Pd4ZnGaP [P4/mmm] by PBEsol → mean atomic volume 14.4 Å3/atom
HfPbO<sub>4</sub> [P-42<sub>1</sub>m, no. 113] by r2SCAN+SOC → mean atomic volume 13.3 Å3/atom
PtPdCoNi<sub>3</sub> [R3m, no. 160] by PBEsol → mean atomic volume 12.0 Å3/atom
LaCu [R-3m] by PBEsol → mean atomic volume 24.3 Å3/atom
ordered Si<sub>0.5</sub>Ge<sub>0.25</sub>Sn<sub>0.25</sub> [Fmm2, no. 42], +1.5% uniaxial strain parallel to [001] by OFR2 → mean atomic volume 25.3 Å3/atom
InAlB<sub>2</sub>P<sub>4</sub> [Pmm2, no. 25], external pressure of 10 GPa by PET-OMat-S (machine-learned potential) → mean atomic volume 15.6 Å3/atom
LuAlBr<sub>5</sub>Cl [P1, no. 1] by PET-OMat-S+D3(BJ) (machine-learned potential) → mean atomic volume 29.1 Å3/atom
lead(II) metavanadate [C2/m, no. 12] by r2SCAN → mean atomic volume 15.3 Å3/atom
ordered AlAs<sub>0.4</sub>Sb<sub>0.6</sub> [I-4m2, no. 119] by PBEsol → mean atomic volume 26.5 Å3/atom
RbNaS [P4/nmm, no. 129], -1% uniaxial strain parallel to [001] by PBEsol+D3(BJ) → mean atomic volume 25.4 Å3/atom; vs experiment: unstrained RbNaS (P4/nmm): volume 27.78 Å³/atom (diffraction)
Na<sub>3</sub>Ag<sub>2</sub>AuF<sub>6</sub> [C2/m, no. 12], (001) plane strained biaxially by +1.6% by SevenNet-0 (machine-learned potential) → mean atomic volume 16.8 Å3/atom
reidite (ZrSiO4) [I41/a] by LDA → mean atomic volume 9.5 Å3/atom; vs experiment: volume 9.81 Å³/atom (diffraction)
Sn<sub>2</sub>O [P-3m1, no. 164] by MS-B86bl → mean atomic volume 19.2 Å3/atom
B<sub>3</sub>As<sub>2</sub>Sb [I-4m2, no. 119], (001) plane strained biaxially by +2% by OFR2 → mean atomic volume 15.6 Å3/atom
tricopper germanide [Pm-3m, no. 221] by r2SCAN+D3(BJ) → mean atomic volume 12.2 Å3/atom
CdCuSb<sub>2</sub> [Amm2, no. 38] by PBEsol → mean atomic volume 24.2 Å3/atom
rhombohedral Ba₂AgN [R3m] by PET-OMat-S (machine-learned potential) → mean atomic volume 30.2 Å3/atom
InGaAl2P4 [P-42m], +1.6% uniaxial strain along [001] by PET-OMAD-S (machine-learned potential) → mean atomic volume 21.6 Å3/atom
TiIrCo<sub>4</sub> [F-43m, no. 216] by r2SCAN (remark: doubtful) → mean atomic volume 12.1 Å3/atom
CaWF<sub>6</sub> [Fm-3m, no. 225] by r2SCAN → mean atomic volume 18.6 Å3/atom
WRhPt [Imm2, no. 44] by PET-OMAD-S (machine-learned potential) → mean atomic volume 14.5 Å3/atom
A15 Ti3Ir [Pm-3n] by PET-MAD-S 1.6 (machine-learned potential) → mean atomic volume 15.6 Å3/atom; vs experiment: volume 15.71 Å³/atom (diffraction)
CsKPdCl<sub>4</sub> [Pmmm, no. 47] by LDA → mean atomic volume 29.3 Å3/atom
polonium(IV) oxide [Fm-3m, no. 225], (001) plane strained biaxially by +1% by r2SCAN → mean atomic volume 13.7 Å3/atom; vs experiment: unstrained PoO2 (Fm-3m): volume 15.33 Å³/atom (diffraction)
InAl<sub>3</sub>P<sub>2</sub>As<sub>2</sub> [Amm2, no. 38] by GFN1-xTB (tight binding) → mean atomic volume 22.6 Å3/atom
CaCd<sub>4</sub>Zn<sub>2</sub> [I4/mmm, no. 139] by WC → mean atomic volume 19.9 Å3/atom
W<sub>6</sub>PtAl [Pm-3, no. 200] by LDA → mean atomic volume 15.1 Å3/atom
BaGa2O4 [P6322] by LDA → mean atomic volume 15.2 Å3/atom
ordered Zn<sub>0.5</sub>Hg<sub>0.5</sub>Se [Cm, no. 8] by MACE-MPA-0 (machine-learned potential) → mean atomic volume 27.1 Å3/atom
copper indium disulfide [Pmn2<sub>1</sub>, no. 31] by PBEsol → mean atomic volume 20.8 Å3/atom; vs experiment: CuInS2 (I-42d): volume 21.20 Å³/atom (diffraction)
strontium digermanide [R-3m, no. 166] by SCAN → mean atomic volume 26.5 Å3/atom; vs experiment: SrGe2 (P-3m1): volume 25.11 Å³/atom (diffraction)
α-germanium monotelluride [R3m, no. 160], external pressure of 0.5 GPa by PET-MAD-S 1.6 (machine-learned potential) → mean atomic volume 27.4 Å3/atom; vs experiment: GeTe (Fm-3m) at ambient pressure: volume 27.16 Å³/atom (diffraction)